crystal, space group, case, functional, remark, net magnetization [μB per atom], measured
CrO₂ (chromium dioxide), -, "(001) thin film, about 7 Å thick", WC, -, 0.67, -
L12 MnPt₃, -, "(111) surface, 4.5 Å film", PBEsol, doubtful, 1.17, -
Fe₂CoNi, Imm2, "(100) surface, 3.7 Å film", PBE, -, 2.14, -
Ti2CrN3, C2/m, -, PBEsol, -, 0.32, -
CoSi2, -, "(111) film, about 12 Å thick, with W for the outermost Si", PBE, doubtful, 0.08, -
TiTa₂NbO₈, Imm2, "(010) surface, 10.3 Å film", PBEsol, doubtful, 0.06, -
1T-chromium ditelluride, P3̄m1, "two-dimensional (2D) nanosheet, 2 layers", r2SCAN+rVV10, -, 0.88, -
O'3-NaNiO2, C2/m, "(100) surface, 7.5 Å film", r2SCAN, -, 0.25, -
MnGa, -, "(101) thin film, about 9 Å thick ({111} on the underlying cubic axes)", PBE, -, 1.39, -
CrTaO₄ (chromium tantalate), Cmmm, "(010) surface, 9.8 Å film", PBEsol, -, 0.50, -
FeCoPd₂, Pmmm, "(110) surface, 8.8 Å film", LDA, -, 1.38, -
CoTi, Pm3̄m, "(110) surface, 16.6 Å film", PBE, -, 0.27, -
RuCoSi2, P21, -, r2SCAN, -, 0.25, -
Zr₆MnTe₂, P6̄2m, -, PBEsol, -, 0.16, -
Fe₃Sn, P6₃/mmc, -, r2SCAN, -, 1.90, "saturation moment per atom 1.7 μB (single crystal, 2 K, SQUID magnetometry)"
LaMn₂Ge₂, I4/mmm, "(101) surface, 3.8 Å film", PBEsol, -, 1.34, -
ZrCoNiSi₂, I4̄m2, -, LDA, -, 0.09, -
CuSnO₂, I4mm, "(100) surface, 7.7 Å film", PBE, -, 0.08, -
rhombohedral chromium(III) chloride, -, "two-dimensional (2D) nanosheet, 1 layer", LDA, -, 0.75, -
ramsdellite MnO2, Pnma, -, PBEsol, not the ground state, 1.00, -
ThCo₂Si₂, I4/mmm, "(100) surface, 6.0 Å film", PBEsol, -, 0.00, -
NiO₈Cl₂, R3̄, "two-dimensional (2D) nanosheet, 1 layer", LDA+U, -, 0.18, -
MnPtSe₃S, -, two-dimensional (2D) nanosheet, PBE+U, -, 0.50, -
hcp Co, P63/mmc, "(0001) surface, 13.9 Å film", PBEsol, -, 1.58, -